perovskite yttrium orthoscandate
functional: DFT-r2SCAN
calculated E$_{g}$: 5.06 eV
lab value: YScO3 (phase not stated): band gap 5.8 eV (film, co-sputtered on Ge)

CdAlSbTe in R3m
functional: DFT-HSE06
calculated E$_{g}$: 1.75 eV

chalcopyrite CuGaTe2 in I-42d
functional: DD-r²SCANH with spin-orbit coupling
calculated E$_{g}$: 1.02 eV
lab value: band gap 1.24 eV (at about 300 K)

Pb$_{4}$InTe$_{5}$ in I4/mmm
functional: DFT-r2SCAN
calculated E$_{g}$: 0.00 eV